Hf$_3$ZrO$_8$ in Amm2, +1.5% biaxial strain in the (001) plane by HSE06@PBE -> calculated minimum direct band gap 6.221 eV
CaRhCrO$_4$ in P2$_1$2$_1$2$_1$ by PBE+U -> highest spin moment of any atom 2.250 Bohr magnetons
LuTaO4 in Cmmm by MACE-MPA-0+D3(BJ) (machine-learned potential) -> cell volume per atom 12.8 Å³ per atom; vs measured: LuTaO4 (P2/c): volume = 11.92 Å³/atom (diffraction)
Fe2Ni3 in R-3m, -0.75% biaxial strain in the (0001) plane by EAM (force field) -> cell volume per atom 10.8 Å³ per atom
MoNbSe$_4$ in P$\bar{6}$m2, at 4 GPa by GFN1-xTB (tight binding) -> cell volume per atom 17.6 Å³ per atom
VWTi$_2$O$_8$ in Pmmm, on the lattice of HfWTi2O8 by PBEsol (remark: doubtful: the average over energy may be far from the value at the Fermi level itself, and can even change the other way) -> electronic density of states near the Fermi level (within about 0.4 eV) 0.526 states/eV per atom, near-E$_F$ spin polarization 49.76 %
TaVRe in Imma by PET-OMAD-S (machine-learned potential) -> formation energy per atom -0.29 eV/atom
AlB2-type VB2 in P6/mmm, +1.6% uniaxial strain along [1-100] by PET-OMat-S (machine-learned potential) -> strain energy E$_s$ 3.771 meV atom⁻¹, uniaxial stress σ (positive in tension) 9.480 GPa
AgYOS in Pmm2 by HSEsol -> calculated band-gap energy 1.60 eV
Nb$_3$MoS$_2$Se$_6$ in P3m1 by rev-vdW-DF2 (remark: doubtful) -> electronic density of states near the Fermi level (within about 0.4 eV) 0.555 states/eV per atom
Hg$_2$SSe in P3m1, -2% biaxial strain in the (0001) plane by WC -> softest optical mode frequency at q = 0 (negative if unstable) 18.14 1/cm
Ni$_9$Al$_2$Ge in P4/mmm by PBEsol (remark: without LO-TO splitting) -> highest-frequency Γ mode without LO–TO splitting 341 1/cm